Calculated properties

When tetragonal HfO<sub>2</sub> [P4<sub>2</sub>/nmc] is calculated with GW (G₀W₀@PBE), the calculated smallest direct gap is 6.361 eV. Experiment gives HfO2 (phase not stated) a smallest direct gap of 5.9 eV.

When rhombohedral TaKS<sub>3</sub> [R3m] (pressurized to 8 GPa) is calculated with PBE0, the calculated smallest direct gap is 2.615 eV.

When orthorhombic GaMg<sub>2</sub>AgSe<sub>4</sub> [Pmn2<sub>1</sub>] (ε<sub>biax</sub> = +3.6% in the (010) plane) is calculated with HSE06@PBE, the calculated smallest direct gap is 2.166 eV.

We ran GGA-PBE on cubic MgCsF<sub>3</sub> [Pm-3m] and found that its calculated smallest direct gap is 6.713 eV.

We ran LDA on RbKS3 [Cmc21] (+3% uniaxial strain along [001]) and found that its calculated smallest direct gap is 1.211 eV.

When Sn2Ge2SeS2Te [Pm] (+1.6% uniaxial strain along [001]) is calculated with TASK, the calculated smallest direct gap is 0.956 eV.

We ran r²SCAN on orthorhombic ordered Sn<sub>0.25</sub>Si<sub>0.75</sub> [Fmm2] (ε<sub>biax</sub> = +1.5% in the (010) plane) (remark: doubtful: the gap is so narrow that the bands may be crossed or inverted) and found that its calculated smallest direct gap is 0.139 eV.

When cubic AlN [F-43m] is calculated with HSE06@PBE, the calculated smallest direct gap is 5.345 eV. As measured, AlN (F-43m) has a smallest direct gap of 5.93 eV (film, spectroscopic ellipsometry).